{"compound": "Sc3Al2BN6", "space_group": "P3m1, No. 156", "method": "rSCAN", "volume [Å3/atom]": 11.7}
{"compound": "SnO2", "space_group": "C2221, No. 20", "system": "constrained to the TiO2 lattice", "method": "PET-OMAD-S (machine-learned potential)", "remark": "without LO-TO splitting", "highest optical phonon frequency at Γ [cm⁻¹]": 912, "experiment": "unstrained SnO2 (rutile, P42/mnm): highest zone-centre phonon 779.2 cm⁻¹ (powder, Raman)"}